Computed values

optB88-vdW gives TiIrGe (P-6m2) (-1.5% uniaxial strain along [0001]) a mean atomic volume of 15 A^3/atom.
MACE-MPA-0 (machine-learned potential) predicts that HfNi2Ge (P63/mmc) has a mean atomic volume of 14 A^3/atom.
PBEsol gives PdAuAgIn (#119) (-3.6% biaxial strain in the (100) plane) a mean atomic volume of 17 A^3/atom.
OFR2 predicts that C15 NbCo2 (Fd-3m) has a mean atomic volume of 12 A^3/atom. Measurements on it find a volume of 12.95 Å³/atom (diffraction).
r2SCAN gives CsRbH2Br4 (#97) a mean atomic volume of 33 A^3/atom.
PBEsol predicts that Ag3NiCu2Sn2 (Amm2) has a mean atomic volume of 16 A^3/atom.
MACE-MPA-0 (machine-learned potential) predicts that CsKPdO2 (#12) has a mean atomic volume of 20 A^3/atom.
r2SCAN predicts that Heusler TiCo2Ge (+2% biaxial strain in the (110) plane) has a mean atomic volume of 13 A^3/atom.